crystal & symmetry & system & experiment & theory & volume [Å³/atom] \\
\hline
InB$_{3}$N$_{2}$P$_{2}$ & P3m1 & - & - & rev-vdW-DF2 & 14.1 \\
barium zirconium tin oxide Ba$_{2}$ZrSnO$_{6}$ & Fm$\bar{3}$m & - & - & r2SCAN & 14.5 \\
tausonite (SrTiO$_{3}$) & - & -2% (001) biaxial strain & unstrained SrTiO3 (Pm-3m): volume = 11.91 Å³/atom (diffraction) & LDA & 11.2 \\
Heusler VFe$_{2}$Al & - & - & - & LDA & 10.9 \\
gadolinium gold gallium phosphide Gd$_{2}$Au$_{2}$GaP & P$\bar{6}$m2 & at 2 GPa & - & PBEsol & 20.1 \\
titanium zirconium vanadium silicide TiZr$_{2}$VSi$_{4}$ & Pmm2 & - & - & PBE & 16.0 \\
tantalum tungsten oxide TaWO$_{4}$ & Cmmm & - & - & revPBE & 11.7 \\
ordered Al$_{0.25}$In$_{0.75}$N & Cm & - & - & GFN1-xTB (tight binding) & 16.1 \\